First-principles data

Calculations on 2H-SnS2 ((10-10) biaxial strain, ε = -0.8%) with rVV10 (remark: without LO-TO splitting) yield a highest-frequency Γ mode without LO–TO splitting of 315 1/cm. In the lab, unstrained SnS2 (P-3m1) shows a highest zone-centre phonon of 339 cm⁻¹ (single crystal, room-temperature far-infrared reflectivity).
Calculations on MgLaAuP2 (P3m1) with PBEsol (remark: without LO-TO splitting) yield a highest-frequency Γ mode without LO–TO splitting of 333 1/cm.
Calculations on CaTi2O4-type Al2MgO4 (under uniaxial strain of +2.25% in the [100] direction) with PBEsol (remark: without LO-TO splitting) yield a highest-frequency Γ mode without LO–TO splitting of 786 1/cm. In experiments on unstrained Al2MgO4 (cubic spinel, Fd-3m), the highest zone-centre phonon is 782 cm⁻¹ (single crystal, Raman spectroscopy).
Calculations on Na2KSb (Fm-3m, #225) ((001) biaxial strain, ε = -1.6%) with PBEsol (remark: without LO-TO splitting) yield a highest-frequency Γ mode without LO–TO splitting of 152 1/cm.
With BEEF-vdW, we obtain for 1T-TaSe2 (uniaxial [11-20] strain of +1.6%, laterally clamped) (remark: without LO-TO splitting) a highest-frequency Γ mode without LO–TO splitting of 253 1/cm.
With MACE-MPA-0 (machine-learned potential), we obtain for ordered PbSnSe0.5Te1.5 (R3m, #160) (remark: without LO-TO splitting) a highest-frequency Γ mode without LO–TO splitting of 150 1/cm.
With SG4, we obtain for MoPt2-type Pt2V (remark: without LO-TO splitting) a highest-frequency Γ mode without LO–TO splitting of 239 1/cm.
With PBEsol, we obtain for InIr2Hf (Fm-3m, #225) (remark: without LO-TO splitting) a highest-frequency Γ mode without LO–TO splitting of 172 1/cm.
With PBEsol, we obtain for AlLaSeS (Pm, #6) ((001) biaxial strain, ε = +0.8%) (remark: without LO-TO splitting) a highest-frequency Γ mode without LO–TO splitting of 315 1/cm.
With PBEsol, we obtain for fluorite-type Sn2Pt (Fm-3m, #225) (remark: without LO-TO splitting) a highest-frequency Γ mode without LO–TO splitting of 145 1/cm.
With r²SCAN, we obtain for Mo4RuNb3 (P4/mmm, #123) (remark: without LO-TO splitting) a highest-frequency Γ mode without LO–TO splitting of 255 1/cm.
With PBEsol, we obtain for ZnSc2C (P63/mmc, #194) (remark: without LO-TO splitting) a highest-frequency Γ mode without LO–TO splitting of 495 1/cm.
Calculations on ordered Ti0.5Zr0.5MoSi (I4mm, #107) with HSE06 (remark: without LO-TO splitting) yield a highest-frequency Γ mode without LO–TO splitting of 405 1/cm.
Calculations on CdAg2SiSeTe3 (Cm, #8) ((100) biaxial strain, ε = -2.4%) with PBEsol (remark: without LO-TO splitting) yield a highest-frequency Γ mode without LO–TO splitting of 383 1/cm.
Calculations on Sc3Se2P2 (C2/m) with r²SCAN (remark: without LO-TO splitting) yield a highest-frequency Γ mode without LO–TO splitting of 320 1/cm.
With PBEsol, we obtain for zinc-blende AlP (F-43m, #216) (under uniaxial strain of +3.6% in the [111] direction) (remark: without LO-TO splitting) a highest-frequency Γ mode without LO–TO splitting of 427 1/cm. In experiments on unstrained AlP (F-43m), the zone-centre TO phonon is 54.6 meV (300 K).
Calculations on TaBiBa2O6 (R-3, #148) ((10-10) biaxial strain, ε = -2%) with r²SCAN (remark: without LO-TO splitting) yield a highest-frequency Γ mode without LO–TO splitting of 787 1/cm.
Calculations on ZrSiC2 (P63mc) with PBEsol (remark: without LO-TO splitting) yield a highest-frequency Γ mode without LO–TO splitting of 801 1/cm.
With r²SCAN, we obtain for In4NPAs2 (P-42m, #111) (remark: without LO-TO splitting) a highest-frequency Γ mode without LO–TO splitting of 421 1/cm.
With PET-OMat-S (machine-learned potential), we obtain for AlNiCo2 (P4/mmm, #123) (under uniaxial strain of -3% in the [110] direction) (remark: without LO-TO splitting) a highest-frequency Γ mode without LO–TO splitting of 375 1/cm.
With PET-OMat-S (machine-learned potential), we obtain for L12 Pt3In (Pm-3m) (+2.4% uniaxial strain along [001]) (remark: without LO-TO splitting) a highest-frequency Γ mode without LO–TO splitting of 174 1/cm.
Calculations on SnZnBeSiP4 (I-4, #82) (constrained to the BeCdSnSiP4 lattice) with r²SCAN (remark: without LO-TO splitting) yield a highest-frequency Γ mode without LO–TO splitting of 491 1/cm.
With SevenNet-l3i5 (machine-learned potential), we obtain for V2HfC3 (P-3m1, #164) (remark: without LO-TO splitting) a highest-frequency Γ mode without LO–TO splitting of 683 1/cm.
With PBEsol, we obtain for In2MoSbO8 (Cmmm, #65) (remark: not the ground state; without LO-TO splitting) a highest-frequency Γ mode without LO–TO splitting of 763 1/cm.